Simulation summary

tetragonal AgPd2F6 (P42/mnm) | r2SCAN | calculated E_g^dir: 0.45 eV
orthorhombic ZrGeTe4 (Cmc21) | GW (G₀W₀@r²SCAN) | calculated E_g^dir: 0.89 eV | spectral weight of the quasiparticle peak at the VBM: 0.75 | Z_CBM: 0.74 | calculated band gap with SOC: 0.68 eV | calculated lowest direct bandgap including spin-orbit interaction: 0.79 eV; vs experimental value: optical gap = 0.5 eV (roughly, an indirect gap, at room temperature, from a Tauc plot, on bulk flakes)
orthorhombic C6H8Cl8N4Pt (Pnnm) | HSE06 | calculated E_g^dir: 3.39 eV | calculated band gap with SOC: 3.39 eV | calculated lowest direct bandgap including spin-orbit interaction: 3.39 eV
triclinic N2S4O2 (P-1) | HSE06 | calculated E_g^dir: 3.28 eV | calculated band gap with SOC: 2.87 eV
monoclinic AgCu(NH3)4(SCN)3 (C2/m) | r²SCAN+rVV10 | calculated E_g^dir: 1.88 eV
NaFeTaSe3 (P21/m) | r2SCAN | calculated E_g^dir: 0.32 eV | calculated band gap with SOC: 0.30 eV
monoclinic Cs4V2S7 (C2/m) | HSE06 | calculated E_g^dir: 2.05 eV | calculated band gap with SOC: 2.05 eV
V5S8 (C2/m) | HSE06 | calculated E_g^dir: 1.14 eV
triclinic KAg2MnCl8 (P-1) | r²SCAN+U+rVV10 | calculated E_g^dir: 0.45 eV
monoclinic IrSbTe (P21/c) | r2SCAN | calculated E_g^dir: 0.69 eV | calculated band gap with SOC: 0.00 eV
TlMnNpS4 (P21/m) | HSE06 | calculated E_g^dir: 0.41 eV
orthorhombic Rb2CmCl5 (Pnma) | r²SCAN+rVV10 | calculated E_g^dir: 4.14 eV
Rb2Bi2USe6 (C2/m) | HSE06 | calculated E_g^dir: 2.45 eV
tetragonal AcFe2PaO8 (I-4m2) | HSE06 | calculated E_g^dir: 2.18 eV | calculated band gap with SOC: 1.81 eV
trigonal Tl3Cd2MnCl9 (P-3m1) | HSE06 | calculated E_g^dir: 3.48 eV | calculated band gap with SOC: 3.17 eV
LiBaInF6 (P-31c) | HSE06 | calculated E_g^dir: 7.74 eV | calculated band gap with SOC: 7.73 eV
triclinic C7H10B2O5 (P-1) | HSE06 | calculated E_g^dir: 4.63 eV | calculated band gap with SOC: 4.61 eV
tetragonal SrCl2F8 (I422) | HSE06 | calculated E_g^dir: 5.47 eV | calculated band gap with SOC: 5.40 eV
orthorhombic FrAmI3 (Cmcm) | HSE06 | calculated E_g^dir: 2.13 eV
monoclinic ZrSnO4 (C2/c) | HSE06 | calculated E_g^dir: 5.22 eV | calculated band gap with SOC: 5.08 eV | calculated lowest direct bandgap including spin-orbit interaction: 5.21 eV
rhombohedral CsErS2 (R-3m) | HSE06 (remark: 4f levels left out) | calculated E_g^dir: 3.68 eV
perovskite LaRhO3 | HSE06 | calculated E_g^dir: 2.13 eV | calculated band gap with SOC: 2.12 eV; vs experimental value: band gap = 1.6 eV, band gap = 1.35 eV
In2F3 (C2/m) | GW (G₀W₀@r²SCAN) | calculated E_g^dir: 3.67 eV | spectral weight of the quasiparticle peak at the VBM: 0.78 | Z_CBM: 0.81 | calculated band gap with SOC: 2.66 eV | calculated lowest direct bandgap including spin-orbit interaction: 3.66 eV
trigonal CaRhTeO6 (P312) | r2SCAN | calculated E_g^dir: 0.31 eV | calculated band gap with SOC: 0.22 eV
C7H6ClN3 (P21/c) | r²SCAN+rVV10 | calculated E_g^dir: 3.09 eV
orthorhombic BiMg2MnO6 (Cmcm) | r²SCAN+U | calculated E_g^dir: 2.12 eV | calculated band gap with SOC: 2.11 eV
rhombohedral SnS2 (R-3m) | HSE06 | calculated E_g^dir: 2.18 eV | calculated band gap with SOC: 1.96 eV | calculated lowest direct bandgap including spin-orbit interaction: 2.18 eV; vs experimental value: SnS2 (P-3m1): smallest direct gap = 2.88 eV (optical measurement), band gap = 2.1 eV (n-type)
K2PtSe2 (Immm) | HSE06 | calculated E_g^dir: 2.63 eV | calculated band gap with SOC: 2.00 eV | calculated lowest direct bandgap including spin-orbit interaction: 2.52 eV
KUO2(SO4)(OH)·H2O (P21/c) | HSE06 | calculated E_g^dir: 4.46 eV | calculated band gap with SOC: 4.16 eV | calculated lowest direct bandgap including spin-orbit interaction: 4.16 eV
triclinic C14H28N12O10 (P-1) | HSE06 | calculated E_g^dir: 5.71 eV | calculated band gap with SOC: 5.69 eV
monoclinic AgCrHfS4 (P2) | HSE06 | calculated E_g^dir: 2.11 eV | calculated band gap with SOC: 1.91 eV
monoclinic Ga2SnCl8 (C2/m) | HSE06 | calculated E_g^dir: 4.52 eV | calculated band gap with SOC: 4.28 eV | calculated lowest direct bandgap including spin-orbit interaction: 4.41 eV